Simulation summary

L12 Cu3Au (Pm-3m)
functional: r2SCAN meta-GGA
a-axis lattice constant: 3.737 Å
experimental value: a = 3.75 Å (L1_2)

L12 PdNi3, (1 1 1) surface, film thickness 4.2 Å
functional: DFT (PBE)
theoretical VBM–CBM gap: 0.0 eV

Mo4S5Se3 (P3m1), Bi substituting for S (site 5 of 5), 1 in 15
functional: DFT (PBE)
remark: doubtful
net spin magnetic moment per cell: 0.429 Bohr magnetons
largest atomic spin magnetic moment: 0.141 Bohr magnetons

MoSi2-type Au2Al (I4/mmm)
functional: DFT-LDA
N(E) within ~0.2 eV of EF: 0.234 states/eV per atom
mean carrier speed at the Fermi energy: 11.64 10⁵ m/s

Pb2WO5 (C2/m), Sb substituting for Pb (5-fold site), 12.5% Sb
functional: DFT (PBEsol)
lattice constant b: 5.782 Å
c lattice constant: 7.364 Å
mean dopant-site bond length (CN = 5): 2.316 Å
relative change in volume per atom: -2.022 %

ordered Hf0.5Ti0.5O2 (I-4m2), (1 0 0) surface, film thickness 5.9 Å
functional: HSE03
ionisation energy: 7.5 eV

ordered W0.5Mo0.5N (P3m1), (11-20) surface, film thickness 4.4 Å
functional: MACE-MPA-0 (machine-learned potential)
surface energy γ: 1.4 J m-2

HfZrC2 (P-6m2), (11-20) surface, 5.0 Å film
functional: r2SCAN meta-GGA
remark: doubtful
N(E) within ~0.2 eV of EF: 0.596 states/eV per atom

sodium aurate (NaAuO2) (C2/m), (1 0 0) surface, film thickness 6.0 Å
functional: DFT (PBE)
theoretical Eg (direct): 1.468 eV

CuAlSnO4 (Imma), neutral Sn-on-Al antisite, 28-atom cell
functional: DFT (PBE)
average outward breathing displacement of the defect's nearest neighbours: 0.313 Å
max. displacement of host atoms: 0.364 Å

zincblende aluminum phosphide (F-43m), (1 1 0) surface, film thickness 7.8 Å
functional: WC
remark: doubtful: it includes the strain energy of another functional's geometry
surface energy γ: 1.0 J m-2

titanium nickel silicide (TiNiSi2) (Pmn21), (1 0 0) surface, film thickness 9.5 Å
functional: SevenNet-l3i5 (machine-learned potential)
surface energy γ: 1.3 J m-2

Zn2GeSiN4 (Pc)
functional: DFT (PBEsol)
V/N: 11 A^3/atom

bcc iron (Im-3m), (0 0 1) surface, film thickness 8.5 Å
functional: WC
theoretical VBM–CBM gap: 0.0 eV
experimental value: bulk Fe (Im-3m): band gap = 0 eV (a metal, no gap)

ordered MgS0.75Te0.25 (Amm2)
functional: DFT (PBE)
polycrystalline shear wave velocity: 2.581 km/s
elastic-constant Debye temperature TD: 292.7 K

aluminum nitride (AlN), (10-10) surface, film thickness 13.5 Å
functional: r2SCAN+rVV10
ionisation energy: 5.9 eV
experimental value: AlN (P63mc): ionisation energy = 9.5 eV (air-exposed epitaxial film, unchanged after sputter and anneal, synchrotron ARUPS)

Pt-Au compound PtAu (R-3m), (10-10) surface, film thickness 6.5 Å
functional: DFT (PBEsol)
N(E) within ~0.2 eV of EF: 0.980 states/eV per atom

silicon carbide (SiC) (I-4m2), neutral vacant C site, -1.2% biaxial strain in the (001) plane, 32-atom supercell
functional: DFT (PBE)
average outward breathing displacement of the defect's nearest neighbours: -0.070 Å
max. displacement of host atoms: 0.237 Å

TaMo3N4 (P-3m1), (10-10) surface, 7.4 Å film
functional: WC
N(E) within ~0.2 eV of EF: 0.556 states/eV per atom

brannerite-type CdV2O6 (C2/m), (010) surface, 3.5 Å film
functional: DFT (PBE)
theoretical Eg (direct): 2.541 eV

ScGe2SbS5 (P3m1)
functional: rev-vdW-DF2
V/N: 21 A^3/atom

W2MoSi6 (Fmmm), neutral W vacancy, 27-atom cell, from the pure elements
functional: MACE-MPA-0 (machine-learned potential)
defect formation enthalpy ΔHf: 2.9 eV

HfSn2Te4SSe, 2D sheet
functional: DFT (PBEsol)
work function φ: 5.2 eV

hafnium titanium vanadium oxide (HfTiV2O8) (P1)
functional: WC
remark: doubtful
V/N: 10 A^3/atom

Ba2Mg (I4/mcm), (101) surface, 8.4 Å film
functional: MACE-MPA-0 (machine-learned potential)
surface energy γ: 0.3 J m-2

titanium molybdenum nitride (TiMoN2) (P3m1)
functional: DFT (PBE)
a-axis lattice constant: 2.876 Å
c lattice constant: 11.12 Å

titanium vanadium silicide (TiVSi4) (F222)
functional: DFT (PBE)
V/N: 14 A^3/atom

CdI2-type magnesium chloride
functional: PBE0
theoretical VBM–CBM gap: 7.5 eV
experimental value: MgCl2 (R-3m): band gap = 9.2 eV

ordered PdGe0.5Si0.5 (Pmc21), (0 1 0) surface, film thickness 12.5 Å
functional: DFT (PBE)
work function φ: 4.3 eV

molybdenum mononitride (MoN) (P3m1), O incorporated on the N sublattice, 1/18 substitution
functional: DFT (PBE)
N(E) within ~0.4 eV of EF: 0.531 states/eV per atom

Ca-Pd compound CaPd5 (P6/mmm), Na incorporated on the Ca sublattice, biaxial ε∥ = +1.6% on (0001), doping level 1/6
functional: DFT (PBEsol)
N(E) within ~0.4 eV of EF: 0.847 states/eV per atom

Sc2Ge2S5 (P-3m1)
functional: HSE06 hybrid DFT
theoretical VBM–CBM gap: 1.4 eV